DFT results

Formula	Symmetry	System	Functional	Remark	Result	lab value
Ba2CaMgZn2Se6	C2/m	-	PET-OMat-S (machine-learned potential)	-	bulk modulus 31 GPa	-
Zn5Sn3Se8	R-3m, rhombohedral	-	DFT (PBEsol)	without LO-TO splitting	highest zone-center phonon frequency 177 cm⁻¹	-
half-Heusler yttrium platinum antimonide	-	uniaxially strained by -0.75% along [111]	hybrid DFT (HSE06)	-	theoretical smallest direct gap 0.776 eV	unstrained YPtSb (F-43m): band gap 0.16 eV (high-temperature resistivity)
GaB2As3	I-4m2, tetragonal	-	PET-OMAD-S (machine-learned potential)	-	volume 16.3 Å³ per atom	-
RuW3O8	Immm, orthorhombic	-	SG4	doubtful: the cell and its end members may not have kept one structure	energy of mixing from RuO2 and WO2 in the P42/mnm structure -56.28 meV/atom	-
Ca2Li2SeTeF2	P4mm	-	vdW-DF	-	formation energy -2.51 eV per atom	-
NiSnF6	R-3, rhombohedral	uniaxially strained by -2% along [0001]	hybrid DFT (HSE06)	-	largest spin moment on one atom 1.817 μB; energy relative to the unstrained cell 0.992 meV/atom; uniaxial stress, positive in tension -1.115 GPa	-
Hf2ZrPb3	Cmmm	-	DFT (r2SCAN)	-	density of states within about 0.2 eV of the Fermi level 0.367 states/eV per atom	-
Sn2Pb3Si3	Cmm2, orthorhombic	-	SG4	-	volume 30.3 Å³ per atom	-
hexagonal InFeO3	P63/mmc, hexagonal	-	DFT (PBEsol)	not the ground state; doubtful	volume 11.1 Å³ per atom	volume 11.67 Å³/atom (296 K, diffraction)
Sn2GeSe3	P3m1	-0.8% biaxial strain in the (11-20) plane	DFT (PBEsol)	without LO-TO splitting	highest zone-center phonon frequency 172 cm⁻¹	-
In4NAs2P	R3m, rhombohedral	-	DFT (PBEsol)	-	volume 24.1 Å³ per atom	-
BaLaNi2Sb2	P-3m1	-	hybrid DFT (HSE06)	-	volume 25.8 Å³ per atom	-
MnP-type tungsten monophosphide	-	uniaxially strained by +1% along [100]	DFT (r2SCAN)	-	volume 14.6 Å³ per atom	unstrained WP (Pnma): volume 14.39 Å³/atom (diffraction)
YTlSe2	P63/mmc, hexagonal	-	DFT (PBEsol)	-	lowest optical phonon at the zone centre (negative if imaginary) 35.85 cm⁻¹; mean electronic relative permittivity 8.617; long-wavelength refractive index (mean over directions) 2.935; birefringence (extraordinary less ordinary index) 0.161	-
Ti4CoIrAl4	P-1	-	hybrid DFT (HSE06)	doubtful: the cells may be in different spin or electronic states, so their differences needn't come from the stated change	volume 15.1 Å³ per atom	-
C54 RuAl2	-	uniaxially strained by +1.5% along [010]	mBEEF	-	energy relative to the unstrained cell 2.724 meV/atom; uniaxial stress, positive in tension 4.540 GPa	-
CsBrF2	C2/m, monoclinic	-	DFT (PBEsol)	-	volume 30.8 Å³ per atom	-
Sr3ZnO	Pm-3m	-	DFT (PBEsol)	-	density of states within about 0.2 eV of the Fermi level 0.963 states/eV per atom; Drude plasma energy (mean over directions) 2.935 eV; resistivity times mean free path, ρλ (mean over directions) 20.28 10⁻¹⁶ Ω m²; shear modulus (Hill average) 20.37 GPa; Young's modulus (Hill average) 51.49 GPa; elastic constant C11 53.19 GPa	-
ordered AlP0.5As0.5	P3m1, trigonal	+1.2% (0001) biaxial strain	GFN1-xTB (tight binding)	without LO-TO splitting	highest zone-center phonon frequency 383 cm⁻¹	-
ZrTiPd	P4/nmm, tetragonal	+1.6% (001) biaxial strain	EAM (force field)	doubtful: it relaxed to a cell whose proportions differ from the given one's by over 8%	lowest optical phonon at the zone centre (negative if imaginary) 88.26 cm⁻¹	-
Al3As2Sb	I-4m2, tetragonal	-	mTASK	-	hole mass (harmonic mean over directions) 0.288 m_e	-
ordered In1.5Al0.5Se3	R3, rhombohedral	+0.75% (0001) biaxial strain	DFT (r2SCAN)	-	lattice constant a 6.851 Å; lattice constant c 18.18 Å; density 5.697 g/cm³; mean distance to the nearest neighbour 2.624 Å; shortest distance from Al to its first shell of neighbours 2.566 Å; longest distance from Al to its first shell of neighbours 2.625 Å	-
germanium	-	-	DFT (PBEsol)	-	mean lattice thermal conductivity at 300 K 51.49 W/(m K); mean lattice thermal conductivity at 300 K with a single isotope of each element 57.17 W/(m K)	thermal conductivity 0.6 W/(cm K), or 60 W/(m K) (diamond)
Zr2Si2TeSe	P4mm	+2% biaxial strain in the (110) plane	DFT-LDA	-	density of states within about 0.2 eV of the Fermi level 0.190 states/eV per atom	-
rock-salt zinc monoxide	Fm-3m, cubic	uniaxially strained by +1% along [001]	AM05	-	energy relative to the unstrained cell 0.358 meV/atom; uniaxial stress, positive in tension 1.150 GPa	-
Y2CrN	R-3m	-	hybrid DFT (HSE06)	-	formation energy -0.68 eV per atom	-
In2NSb	Pmc21	-	PBEsol+D3(BJ)	-	formation energy 0.15 eV per atom	-
Ba2TiSnO6	Fm-3m	at 3 GPa	DFT (r2SCAN)	without LO-TO splitting	highest zone-center phonon frequency 778 cm⁻¹	-
V4N3	I4/mmm, tetragonal	-	optB88-vdW	-	volume 9.6 Å³ per atom	-
ordered GaP0.4Sb0.6	Imm2, orthorhombic	-	PET-MAD-S 1.6 (machine-learned potential)	-	lowest optical phonon at the zone centre (negative if imaginary) 55.52 cm⁻¹; mean lattice thermal conductivity at 300 K 19.17 W/(m K); mean lattice thermal conductivity at 300 K with a single isotope of each element 19.67 W/(m K)	-
RhAlF6	R-3	-	RPA@r2SCAN	-	formation energy -2.68 eV per atom	-